Calculated properties

Formula  Space group  System  measured  Theory  Remark  Computed band gap [eV]
TiCu2BaS4  I222, #23  4.5 GPa  -  GGA-PBEsol  -  0.2
WV2Si6  C222, #21  +2% strain applied along the [001] axis  -  r2SCAN+SOC  -  0.0
TaCu6Ni2  C2/m  -  -  GGA-PBEsol  -  0.0
Mn2SeTe  Pmmn, #59  under biaxial strain of +2% in the (001) plane  Mn2SeTe (alloy, P63mc): band gap 2.7 eV (film, UV-visible optical transmission)  GGA-PBEsol  not the ground state  0.0
LaSH  P-6m2  at 12 GPa  -  HSE  -  2.8
Sr2ScRuO6  P4/mmm  P4/mmm order with 33% unlike pairs  -  GGA-PBEsol  -  0.0
FeCaSrN2  C2/m, #12  -  -  MS2  -  1.1
ZnCdMg2S4  P3m1, #156  -  -  HSE  -  3.0
Cu2Au3Ba  P6/mmm, #191  -  -  HSEsol  doubtful: it relaxed to a cell whose proportions differ from the given one's by over 8%  0.0
CrSCl  P3m1, #156  6 GPa  -  SCAN0  -  3.8
H4CrO2Cl2  C2/m, #12  spiral order, spins rotating in 120° steps  -  GGA-PBEsol  -  0.9
gamma′-Co3Ta  -  -  -  vdW-DF2  -  0.0
U2Cs2O7  C2/m, #12  under biaxial strain of +2.25% in the (001) plane  -  B3PW91  -  3.7
Al2InB2As5  P1, #1  P1 ordering, 50% unlike pairs  -  GGA-PBEsol  -  0.4
Ru8W  I4/mmm, #139  +3% [001]/[110] shear strain  -  r2SCAN+D3(BJ)+SOC  -  0.0
FeInO4  I41md  -  -  r²SCAN  -  0.2